Simulation summary

r2SCAN predicts that ZnSnF₄ (P1, No. 1) has a bulk modulus B of 25 GPa.
r2SCAN gives SrRh2SnAs (P4/nmm) a bulk modulus B of 112 GPa.
r2SCAN predicts that SrAg₄Ge₂ (Cmmm, No. 65) has a bulk modulus B of 73 GPa.
r2SCAN predicts that La₃Cu₂Sn₂ (Immm, No. 71) has a bulk modulus B of 61 GPa.
r2SCAN gives Sc6MgAg5 (Immm) a bulk modulus B of 81 GPa.
r2SCAN gives Th₂In (I4/mcm, No. 140) a bulk modulus B of 68 GPa.
r2SCAN gives SrAg5Al7 (Imm2) a bulk modulus B of 87 GPa.
r2SCAN gives BaNi₂Al₅ (Immm, No. 71) a bulk modulus B of 74 GPa.
r2SCAN predicts that Rh2O3(II)-type Ga₂O₃ has a bulk modulus B of 235 GPa. As measured, Ga2O3 (β, C2/m) has a bulk modulus of 185 GPa (single crystal).
r2SCAN predicts that Föppl-structure Li₂O₂ has a bulk modulus B of 81 GPa. Experiment gives Li2O2 (P63/mmc) a bulk modulus of 94.77 GPa (powder, synchrotron XRD in a diamond anvil cell to 57 GPa).
r2SCAN predicts that Sr₄Cu (Pm3̄m, No. 221) has a bulk modulus B of 17 GPa.
r2SCAN predicts that Sr₂ZnAl₇ (P4̄m2, No. 115) has a bulk modulus B of 58 GPa.
r2SCAN gives TaNb₇ (I4/mmm, No. 139) a bulk modulus B of 178 GPa.
r2SCAN predicts that BaSr₃ (Pmmm, No. 47) has a bulk modulus B of 11 GPa.
r2SCAN predicts that KNaLaNbO₅ (P4/nmm, No. 129) has a bulk modulus B of 79 GPa.
r2SCAN predicts that HfFe₄Ga (F4̄3m, No. 216) has a bulk modulus B of 109 GPa.